First-principles data

[GGA-PBEsol] CLa₂Se [No. 194]: C44 = 47.01 GPa, Hill-averaged Poisson ratio = 0.282, polycrystalline longitudinal elastic wave velocity vl = 4.691 km/s, polycrystalline shear wave velocity = 2.583 km/s, Debye temperature ΘD from the average sound velocity = 296.8 K
[HSE06 hybrid DFT] NOP [No. 24]: computed band-gap energy = 6.74 eV
[HSE06 hybrid DFT] AsCdSbSr₂ [No. 36], +0.5% (010) biaxial strain: computed band-gap energy = 0.96 eV
[PET-MAD-S 1.6 (machine-learned potential)] Al₂Se₃ [No. 9], +2% equibiaxial strain in (001), other strain components zero: strain-induced change in total energy = 4.214 meV atom⁻¹, average in-plane normal stress (+ tensile, − compressive) = 1.256 GPa
[GGA-PBEsol] AlGa₃N₃P [No. 160], -1% (0001) biaxial strain: mean atomic volume = 13.0 Å³ per atom
[GGA-PBEsol] AuHf₂Mo [No. 225]: C44 = 77.69 GPa, isotropically averaged Drude plasma energy = 5.036 eV, direction-averaged ρλ = 9.458 10⁻¹⁶ Ω m², Hill-averaged Poisson ratio = 0.347, polycrystalline longitudinal elastic wave velocity vl = 4.117 km/s, polycrystalline shear wave velocity = 1.994 km/s
[r2SCAN meta-GGA] CdSe [No. 160]: mean atomic volume = 28.9 Å³ per atom; vs experimental value: CdSe (P63mc): volume = 28.05 Å³/atom (diffraction)
[HSE06 hybrid DFT] BaF₅Y [No. 123], -2.25% equibiaxial strain in (001), other strain components zero: computed lowest direct band-gap energy E_dir = 8.864 eV
[rSCAN] AlGaNi₂ [No. 194]: computed band-gap energy = 0.00 eV
[SCAN+rVV10] Li₂O₃Ti [No. 65]: directionally averaged hole effective mass (harmonic mean) = 1.381 mₑ
[N12] S₂Sr [No. 71]: mean atomic volume = 25.8 Å³ per atom
[HSE06 hybrid DFT] Ca2LaNbO6 [R3], +1% biaxial strain in the (0001) plane: computed band-gap energy = 5.31 eV
[HSE06 hybrid DFT] MnOSn₃ [No. 221]: total magnetic moment per atom = 0.91 μB per atom
[PET-OMat-S (machine-learned potential)] BaIn₄Sr₃Zn₄ [No. 6]: E_f = -0.36 eV atom⁻¹
[HSE06 hybrid DFT] NbAgCo3Ni [R3m] (remark: doubtful: the cells may be in different spin or electronic states, so their differences needn't come from the stated change): lowest zone-centre optic mode frequency (negative when imaginary) = 125.9 cm-1
[r2SCAN meta-GGA] χ-Co₃W, -3% equibiaxial strain in (0001), other strain components zero: mean nearest-neighbour (NN) spacing = 2.403 angstrom, minimum distance from W to its nearest neighbors = 2.451 angstrom, longest W bond length in the first coordination shell = 2.516 angstrom
[MS0] AuCl₆Ti [No. 2], at the lattice parameters of ZrAuCl₆: near-Fermi-level density of states (DOS, window half-width ≈ 0.2 eV) = 0.129 states/eV per atom, near-EF spin polarization = 3.07 %, max. atomic spin moment ms = 0.374 Bohr magnetons
[DFT-LDA] Al₂BP₃ [No. 44], +2.25% equibiaxial strain in (001), other strain components zero: computed lowest direct band-gap energy E_dir = 1.049 eV
[GGA-PBEsol] CMgN₂ [No. 194] (remark: without LO-TO splitting): highest Γ-point phonon frequency = 2256 cm-1
[r2SCAN meta-GGA] AuInO₄Ra₂ [No. 123], +1.5% equibiaxial strain in (110), other strain components zero: strain-induced change in total energy = 5.727 meV atom⁻¹, average in-plane normal stress (+ tensile, − compressive) = 3.069 GPa
[optB88-vdW] AsPd₂SiSr [No. 107]: E_f = -0.81 eV atom⁻¹
[PET-OMat-S (machine-learned potential)] RuSc₂Zn₂ [No. 139]: VRH shear modulus G = 40.33 GPa, VRH-averaged elastic modulus E = 106.2 GPa, C11 = 164.7 GPa, C12 = 60.81 GPa, C13 = 82.76 GPa, C33 = 102.6 GPa
[GW (G₀W₀@r2SCAN)] NaAg2AlCl6 [R3]: computed band-gap energy = 5.12 eV
[GGA-PBEsol] HfPt₁₀Ta [No. 12], -3% equibiaxial strain in (001), other strain components zero: near-Fermi-level density of states (DOS, window half-width ≈ 0.4 eV) = 0.696 states/eV per atom, strain-induced change in total energy = 56.18 meV atom⁻¹, average in-plane normal stress (+ tensile, − compressive) = -21.11 GPa
[MACE-MPA-0 (machine-learned potential)] PbSiSn [No. 164]: mean atomic volume = 31.5 Å³ per atom
[r2SCAN meta-GGA] Fr2AgGaF6 [Fm-3m], +1.5% biaxial strain in the (111) plane, other dimensions held: strain-induced change in total energy = 2.596 meV atom⁻¹, average in-plane normal stress (+ tensile, − compressive) = 1.529 GPa
[r2SCAN+SOC] beta-Ge₂Mo [No. 139]: computed band-gap energy = 0.00 eV; vs experimental value: Ge2Mo (phase not stated): band gap = 0 eV (metallic, no gap)
[SOGGA] Cd₇S₄Se₂Te [No. 8]: mean atomic volume = 26.7 Å³ per atom
[DFT-LDA] CdO₅Sn₄ [No. 119], at the lattice parameters of CdZn₄O₅: computed band-gap energy = 0.00 eV
[GGA-PBEsol] RuTaVW [No. 99], -3% [110] uniaxial strain: mean atomic volume = 14.7 Å³ per atom
[DD-PBE0] As₂BaCdSr [No. 36]: computed band-gap energy = 1.10 eV
[rev-vdW-DF2] Hf₂Se₃Te₃Ti [No. 156], pressurized to 2 GPa: mean atomic volume = 25.6 Å³ per atom